Task: estimate the HSE06@PBE result for monoclinic HfO2 (P21/c).
Answer: computed E<sub>gap</sub> 5.86 eV
In the lab, it shows a band gap of 5.8 eV (monoclinic).

Q: What does hybrid DFT (HSE06) give for open-framework silicon (Si24) (Cmcm, #63)?
A: The computed E<sub>gap</sub> is 1.06 eV.
As measured, it has a band gap of 1.3 eV (open-framework Si24, quasidirect).

Task: estimate the PBE+SOC result for As1 Bi1 K2 S6 Sn1 (P3, #143) ((0001) biaxial strain, ε = +3%).
Answer: computed E<sub>gap</sub> 0.94 eV

Q: What does hybrid DFT (HSE06) give for O6 Pb1 Sn1 Sr2 (Fm-3m, #225)?
A: The computed E<sub>gap</sub> is 1.06 eV.

Q: What does PBE0 give for cesium hexafluorotitanate (P-3m1, #164)?
A: The computed E<sub>gap</sub> is 7.94 eV.

Q: What does DFT (LDA) give for S3 Te1 Ti2 (P3m1, #156) (in the unit cell of Mo<sub>2</sub>S<sub>3</sub>Te)?
A: The computed E<sub>gap</sub> is 0.00 eV.

Task: estimate the PBE+D3 result for Ga1 In1 Lu2 Se6 (P-6m2, #187).
Answer: computed E<sub>gap</sub> 0.00 eV

Task: estimate the WC result for Hf1 O5 Sc2 (Cmc2<sub>1</sub>, #36) (-1.2% [100] uniaxial strain).
Answer: computed E<sub>gap</sub> 4.67 eV

Q: What does AM05 give for RuAl2 (Fddd) (remark: doubtful: the gap is so narrow that the bands may be crossed or inverted)?
A: The computed E<sub>gap</sub> is 0.07 eV.
Experiment gives it a band gap of 0.3 eV (polycrystal, 95% dense, Arrhenius fit of resistivity above 500 K).

Task: estimate the DFT-PBEsol result for a 2D sheet of S1 Se3 Sn2 (in the unit cell of Mo<sub>2</sub>SSe<sub>3</sub>).
Answer: computed E<sub>gap</sub> 0.00 eV

Q: What does PBE+D4 give for hexagonal barium iodide?
A: The computed E<sub>gap</sub> is 2.99 eV.

Task: estimate the DFT-PBEsol result for Co1 Pt3 Si4 (I4mm, #107).
Answer: computed E<sub>gap</sub> 0.00 eV